We ran r2SCAN+rVV10 on PbSnSSe(11-20) surface (R3m, #160) (6.4 Å thick layer) and found that its ionisation energy is 4.35 eV.
We ran DFT-PBEsol on the (1 1 1) surface plane of ceria (CeO2) (Fm-3m, #225) (9.3 Å thick layer) and found that its ionisation energy is 6.32 eV. In experiments on CeO2 (Fm-3m), the ionisation energy is 7.7 eV (film, (111) face, photoelectron spectroscopy).